Calculated properties

compound & symmetry & case & theory & remark & result & measured \\
\hline
In4Al3NAs6 & R3m & (0001) in-plane biaxial strain of +1.5% & r2SCAN & - & strain perpendicular to the (0001) plane -0.791 % & - \\
PbSn2HgTe4 & Imma & Imma configuration, 46% heteroatomic pairs & PBEsol & - & theoretical electronic band gap 0.00 eV & - \\
La7YO12 & Pm & (001) in-plane biaxial strain of -1.6% & r2SCAN & - & energy difference ΔE with respect to the unstrained lattice 5.894 meV per atom; mean in-plane stress σ∥ (positive = tensile) -3.694 GPa & - \\
NdCuCoP2 & I-4m2 & - & PET-OMat-S (machine-learned potential) & - & minimum optical phonon frequency ω_min at the Γ point (imaginary modes negative) 112.3 cm-1 & - \\
PtAlIn & P4/nmm & - & rev-vdW-DF2 & - & near-Fermi-level density of states (DOS, window half-width ≈ 0.2 eV) 0.389 states/eV per atom & - \\
Rb3ErV2O8 & P-3m1 & - & PBEsol0 & not the ground state & theoretical electronic band gap 5.69 eV & - \\
Cs2InBiI6 & Fm-3m & (111) in-plane biaxial strain of -1.5% & HSE06 & - & lattice parameter along the a axis 12.60 Å; ρ 4.495 g/cm³; mean nearest-neighbour distance 3.351 Å; shortest bond length from Bi to its first coordination sphere 3.067 Å; maximum first-shell Bi–neighbour separation r_max 3.067 Å; strain perpendicular to the (111) plane 1.754 % & - \\
Hf3SnS7Se & P3m1 & - & PET-OMat-S+D3(BJ) (machine-learned potential) & - & C44 13.01 GPa; ν_VRH 0.229 & - \\
Co6HfTaTiSi6 & Fmm2 & P = 15 GPa & r2SCAN+SOC & - & near-Fermi-level density of states (DOS, window half-width ≈ 0.4 eV) 0.430 states/eV per atom & - \\
ZrSiC2 & P63mc & - & WC & - & average electron effective mass 0.46 mₑ & - \\
Sc6Ru4FeCo & P4/mmm & +2% uniaxial deformation along [100] & CHGNet 0.3.0 (machine-learned potential) & - & atomic volume 16.3 Å3/atom & - \\
MgNiGe2 & Cmcm & - & r2SCAN+rVV10 & - & near-Fermi-level density of states (DOS, window half-width ≈ 0.2 eV) 0.299 states/eV per atom & - \\
PdPtBi2O8 & P2/m & constrained to the NiPtBi2O8 lattice & r2SCAN & doubtful: the average over energy may be far from the value at the Fermi level itself, and can even change the other way & near-Fermi-level density of states (DOS, window half-width ≈ 0.4 eV) 0.334 states/eV per atom & - \\
C2H12Ga2N2 & P21/c & - & HSE06+D3 & - & theoretical electronic band gap 6.07 eV & - \\
SbAsTe3 & C2/m & - & LDA & doubtful: it includes the strain energy of another functional's geometry & ΔEf -0.03 eV per atom & - \\
Ti4W5 & I4/mmm & - & r2SCAN+SOC & - & near-Fermi-level density of states (DOS, window half-width ≈ 0.2 eV) 1.158 states/eV per atom & - \\
Zr4BN3 & Pm-3m & P = 8 GPa & LDA & - & near-Fermi-level density of states (DOS, window half-width ≈ 0.2 eV) 0.314 states/eV per atom & - \\
BaAl2SnO6 & P4/mmm & - & r2SCAN+rVV10 & - & near-Fermi-level density of states (DOS, window half-width ≈ 0.2 eV) 0.134 states/eV per atom & - \\
RhSBr & P3m1 & - & rev-vdW-DF2 & - & C33 31.73 GPa; C44 8.50 GPa; ν_VRH 0.287 & - \\
C14H16Ag2N6O8 & P-1 & - & B3LYP & - & theoretical electronic band gap 4.52 eV & - \\
AlAsSiS & P3m1 & (0001) in-plane biaxial strain of -1% & LAK & - & theoretical Eg (direct) 2.755 eV & - \\
CuGe2As3 & Cc & at 2 GPa & SOGGA & - & theoretical electronic band gap 0.00 eV & - \\
Al2GeSe & I-42d & - & r2SCAN & - & hole conductivity effective mass (directional harmonic mean) 0.531 mₑ & - \\
wurtzite ZnTe & P63mc & (11-20) in-plane biaxial strain of +3% & HSE06 & - & atomic volume 30.2 Å3/atom & unstrained ZnTe (P63mc): volume = 27.59 Å³/atom (diffraction) \\